Calculated properties

tetrataenite (FeNi), +2% isotropic strain within the (001) plane by AM05 -> average volume per atom 10.9 A^3/atom [measured: unstrained FeNi (P4/mmm): volume 11.49 Å³/atom (diffraction)]
Cu3In2AlO6 (space group C2/m, No. 12), at a pressure of 6 GPa by SevenNet-0 (machine-learned potential) -> average volume per atom 12.4 A^3/atom
Rh3Co2B2C2 (space group P6_3/mmc, No. 194) by PBE -> average volume per atom 9.9 A^3/atom
SbAlPAs (space group P3m1) by PBEsol -> average volume per atom 26.7 A^3/atom
CdSiN2 (space group P3m1, No. 156) by PET-OMAD-S (machine-learned potential) -> average volume per atom 12.0 A^3/atom
PbSi7C8 (space group P3m1, No. 156) by MACE-MPA-0+D3(BJ) (machine-learned potential) -> average volume per atom 11.3 A^3/atom
Mg2SSe (space group R3m) by LDA -> average volume per atom 24.1 A^3/atom
zincblende scandium mononitride by rSCAN -> average volume per atom 14.3 A^3/atom [measured: ScN (Fm-3m): volume 11.46 Å³/atom (diffraction)]
ordered SnS0.5Se0.5 (space group Pmn2_1, No. 31) by r2SCAN+rVV10 -> average volume per atom 26.0 A^3/atom
InCrV2O8 (space group C2/m, No. 12), -3% isotropic strain within the (001) plane by PBEsol -> average volume per atom 12.0 A^3/atom
PtCu (space group P3m1, No. 156) by LDA -> average volume per atom 13.0 A^3/atom
W3Ge2Si4 (space group Cm), at 4 GPa by PBE -> average volume per atom 14.0 A^3/atom
Zn3S2Se (space group Imm2, No. 44), -2% isotropic strain within the (010) plane by Stillinger-Weber (force field) -> average volume per atom 20.5 A^3/atom
ScCu2InO4 (space group P-3m1, No. 164) by LDA+U -> average volume per atom 12.8 A^3/atom
SrScIr4 (space group F-43m), +1.5% biaxial strain in the (001) plane by SevenNet-l3i5 (machine-learned potential) -> average volume per atom 18.3 A^3/atom
ordered Ta0.5Nb0.5C (space group P-6m2, No. 187) by PET-OMat-S (machine-learned potential) -> average volume per atom 11.7 A^3/atom
YLuSi2O7 (space group C2, No. 5) by PBEsol -> average volume per atom 12.7 A^3/atom
AlB2-type HfB2 (space group P6/mmm), +1.6% uniaxial strain along [0001] by MACE-MPA-0 (machine-learned potential) -> average volume per atom 10.1 A^3/atom [measured: unstrained HfB2 (P6/mmm): volume 9.90 Å³/atom (diffraction)]
HfSiC2 (space group P3m1) by PET-OMAD-S (machine-learned potential) -> average volume per atom 13.0 A^3/atom
ordered K0.5Li0.5S (space group P6_3/mmc, No. 194) by PBEsol -> average volume per atom 22.6 A^3/atom
Fe2Pt3Co3 (space group P4mm, No. 99) by EAM (force field) -> average volume per atom 12.4 A^3/atom
ordered Mg0.8Hg0.2O (space group Immm, No. 71) by LDA -> average volume per atom 10.2 A^3/atom
PdCoOS (space group R3m, No. 160), -1.2% axial strain in the [0001] direction by PBEsol -> average volume per atom 12.5 A^3/atom
wurtzite Si0.5Ge0.5 (space group P6_3mc, No. 186) by vdW-DF-cx -> average volume per atom 21.7 A^3/atom